[optB88-vdW] alpha-Ti, at a pressure of 3 GPa: density of states within about 0.2 eV of the Fermi level = 1.067 states/eV per atom, Drude plasma energy (mean over directions) = 3.966 eV, Drude plasma energy (in the basal plane) = 3.919 eV, Drude plasma energy (along c) = 4.057 eV, resistivity times mean free path, ρλ (mean over directions) = 11.37 10⁻¹⁶ Ω m², resistivity times mean free path, ρλ (in the basal plane) = 12.45 10⁻¹⁶ Ω m²; vs experimental value: Ti (P63/mmc) at ambient pressure: plasma energy = 2.52 eV (Drude fit by eye to infrared optical constants)
[GGA-PBE] C15 HfZn2, -0.8% (001) biaxial strain: density of states within about 0.2 eV of the Fermi level = 1.115 states/eV per atom